First-principles data

## AuCa2N (Fm-3m), at 10 GPa
r²SCAN results
volume: 16.9 Å³/atom
measured: AuCa2N (Cmcm) at ambient pressure: volume = 19.89 Å³/atom (diffraction)

## GeAsSe, sheet
PBE results
lattice constant a: 5.120 Å
lattice constant b: 10.37 Å
mean distance to the nearest neighbour: 2.425 Å
height between the outermost atoms: 3.430 Å
shortest distance from Ge to its first shell of neighbours: 2.389 Å
longest distance from Ge to its first shell of neighbours: 2.510 Å

## In5Al3P7As (Cm), +3% biaxial strain in the (001) plane
PBE0@PBE results
calculated smallest direct gap: 2.434 eV

## Sc2InBN4 (Cm), +1.5% biaxial strain in the (010) plane
PBEsol results
volume: 12.5 Å³/atom

## Cs4GaVP4 (I222)
SevenNet-0 (machine-learned potential) results
remark: without LO-TO splitting
highest zone-center phonon frequency: 430 cm-1

## SnInAu2Pd (P3m1)
PET-OMat-S (machine-learned potential) results
volume: 21.6 Å³/atom

## ZnSnS2 (R3m)
optB86b-vdW results
mean electron effective mass: 0.43 m_e

## HfMoN2 (P-6m2)
PET-OMat-S (machine-learned potential) results
formation energy: -0.89 eV/atom